Q: What does HSE06 hybrid DFT give for the (110) surface of zinc-blende ZnS in F-43m (11.4 Å film)?
A: The CBM depth below vacuum is 3.1 eV.
Experiment gives it an electron affinity of 3.8 eV ((110) face, photoemission ionisation energy minus band gap).

Task: estimate the DFT-LDA result for a (110)-oriented surface of ordered Sc0.5Al0.5N in No. 123 (12.8 Å film).
Answer: CBM depth below vacuum 2.8 eV

Task: estimate the r2SCAN meta-GGA result for a (11-20)-oriented surface of C2 Ge1 Pb3 in No. 156 (8.0 Å film).
Answer: CBM depth below vacuum 4.2 eV

Task: estimate the optB88-vdW result for a sheet of 1T-HfS2 in P-3m1 (1 layer).
Answer: CBM depth below vacuum 5.4 eV

Task: estimate the HSE06@PBE result for a sheet of 2H-WTe2 (3 layers).
Answer: CBM depth below vacuum 3.4 eV

Q: What does DFT (PBE) give for the (111) surface of antifluorite Mg2Ge in Fm-3m (3.7 Å film)?
A: The CBM depth below vacuum is 2.9 eV.

Q: What does DFT-LDA give for a sheet of ordered W0.5Mo0.5S2 in No. 59 (1 layer)?
A: The CBM depth below vacuum is 4.3 eV.

Task: estimate the DFT-LDA result for the (100) surface of BaZnAsF in P4/nmm (6.3 Å film).
Answer: CBM depth below vacuum 3.1 eV

Task: estimate the PBE+D3(BJ) result for a sheet of ordered W0.5Mo0.5Se2 in No. 51 (3 layers).
Answer: CBM depth below vacuum 4.0 eV

Task: estimate the DFT (PBEsol) result for a (110) film of AlAs (about 8 Å thick).
Answer: CBM depth below vacuum 4.4 eV

Q: What does WC give for the point defect As_Se in a sheet of ordered InSe0.5S0.5 (1 in 8)?
A: The CBM depth below vacuum is 5.5 eV.

Task: estimate the HSEsol result for the (111) surface of cubic Ag2O in Pn-3m (10.9 Å film).
Answer: CBM depth below vacuum 4.4 eV

Task: estimate the HSE06 hybrid DFT result for a sheet of 6H-CdI2 in No. 156 (2 layers).
Answer: CBM depth below vacuum 3.6 eV

Q: What does PBE0@PBE give for a (110)-oriented surface of cubic K2SiF6 (8.6 Å film)?
A: The CBM depth below vacuum is 0.9 eV.

Q: What does HSE06 hybrid DFT give for a (11-20)-oriented surface of ordered Cd0.5Zn0.5Te in No. 156 (4.5 Å film)?
A: The CBM depth below vacuum is 2.9 eV.

Task: estimate the r²SCAN+D3(BJ)-ATM result for the (11-20) surface of Ga2BSbAs2 in P3m1 (3.9 Å film).
Answer: CBM depth below vacuum 3.8 eV